With r2SCAN+rVV10, we obtain for TiIr2Al5 (I4/mmm) a formation energy from the elements of -0.70 eV atom⁻¹. With PBEsol, we obtain for Co3 Cu1 Ni2 (P4mm) a formation energy from the elements of 0.05 eV atom⁻¹. With rVV10, we obtain for Co1 In8 Sc2 (P4/mmm) (remark: doubtful: it includes the strain energy of another functional's geometry) a formation energy from the elements of -0.17 eV atom⁻¹. Calculations on K₂Se₅ (potassium pentaselenide) (C2/m) with HSE06 yield a formation energy from the elements of -0.62 eV atom⁻¹. With SCAN, we obtain for Pt3 Rh2 (R3̄m) (remark: doubtful: it includes the strain energy of another functional's geometry) a formation energy from the elements of -0.02 eV atom⁻¹. With HSE06, we obtain for Mo2 Ni1 W1 (R3̄m) (remark: doubtful: it includes the strain energy of another functional's geometry) a formation energy from the elements of 0.48 eV atom⁻¹. With PET-OMAD-S (machine-learned potential), we obtain for zinc-blende magnesium sulfide a formation energy from the elements of -1.42 eV atom⁻¹. When MgS (Fm-3m) is measured, the formation enthalpy is -345 kJ/mol (298 K, thermochemical tables). Calculations on Cd1 Pb2 S4 Sn1 (R3m) with r²SCAN yield a formation energy from the elements of -0.60 eV atom⁻¹. With HSE06, we obtain for Cu2HgSiS4 (I-42m) a formation energy from the elements of -0.51 eV atom⁻¹. With LAK, we obtain for Al3 Co1 Pt2 (P4/mmm) (remark: doubtful: it includes the strain energy of another functional's geometry) a formation energy from the elements of -0.75 eV atom⁻¹. With OFR2, we obtain for C2 Ge1 Si2 Sn1 (I4̄m2) (remark: doubtful: it includes the strain energy of another functional's geometry) a formation energy from the elements of 0.40 eV atom⁻¹. Calculations on Ag1 Cs1 F3 (I4/mcm) with r2SCAN+rVV10 (remark: doubtful: it includes the strain energy of another functional's geometry) yield a formation energy from the elements of -2.15 eV atom⁻¹. Calculations on ordered In₀.₆Al₀.₄Sb (R3m) with WC (remark: doubtful: it includes the strain energy of another functional's geometry) yield a formation energy from the elements of -0.09 eV atom⁻¹. Calculations on Co1 Fe2 Ni5 (Pmmm) with PBEsol yield a formation energy from the elements of -0.07 eV atom⁻¹. Calculations on Al1 As6 In6 P1 (R3m) with HSE06 (remark: doubtful: it includes the strain energy of another functional's geometry) yield a formation energy from the elements of -0.39 eV atom⁻¹. With r²SCAN, we obtain for O4 Sn1 U1 (I4₁/amd) (remark: doubtful: it includes the strain energy of another functional's geometry) a formation energy from the elements of -2.48 eV atom⁻¹.